We ran BLYP on Na$_{4}$Cl$_{3}$F (Pm$\bar{3}$m) and found that its volume per atom is 22 Å3/atom.
We ran PBE on the zirconium tantalum silicide ZrTaSi (Ima2) and found that its volume per atom is 18 Å3/atom.
Experimentally, TiPd3 (Pm-3m) has a volume of 13.94 Å³/atom (diffraction). We ran r2SCAN on L12 TiPd3 (Pm-3m) and found that its volume per atom is 15 Å3/atom.
Experiment gives NaHF2 (R-3m) a volume of 11.98 Å³/atom (diffraction). We ran PBEsol on NaHF$_{2}$ (sodium hydrogen fluoride) (R$\bar{3}$m) and found that its volume per atom is 12 Å3/atom.
We ran PET-OMAD-S (machine-learned potential) on CsCl-type CaPd (Pm$\bar{3}$m) and found that its volume per atom is 21 Å3/atom.
When intermetallic BaPd (Cmcm) is calculated with LDA, the volume per atom is 28 Å3/atom.
When PbS (Fm-3m) is measured, the volume is 25.98 Å³/atom (200 K, diffraction). When rocksalt lead sulphide is calculated with PBEsol, the volume per atom is 26 Å3/atom.
Measurements on SiO2 (P41212) at ambient pressure find a volume of 14.11 Å³/atom (10 K, diffraction). When alpha-cristobalite silicon dioxide (at p = 1.5 GPa) is calculated with PBEsol, the volume per atom is 13 Å3/atom.
As measured, unstrained YSe (Fm-3m) has a volume of 23.19 Å³/atom (diffraction). We ran PBE on rock-salt YSe (Fm-3m) (-1% biaxial strain in the (001) plane) and found that its volume per atom is 24 Å3/atom.
In the lab, TiH2 (Fm-3m) shows a volume of 7.25 Å³/atom (diffraction). When delta-titanium dihydride is calculated with r2SCAN, the volume per atom is 7 Å3/atom.
As measured, TiRu (Pm-3m) at ambient pressure has a volume of 14.42 Å³/atom (diffraction). We ran PBEsol on CsCl-type TiRu (at p = 1.5 GPa) and found that its volume per atom is 14 Å3/atom.
We ran PET-OMAD-S (machine-learned potential) on the aluminum gallium phosphide Al$_{3}$GaP$_{4}$ (P$\bar{4}$3m) and found that its volume per atom is 20 Å3/atom.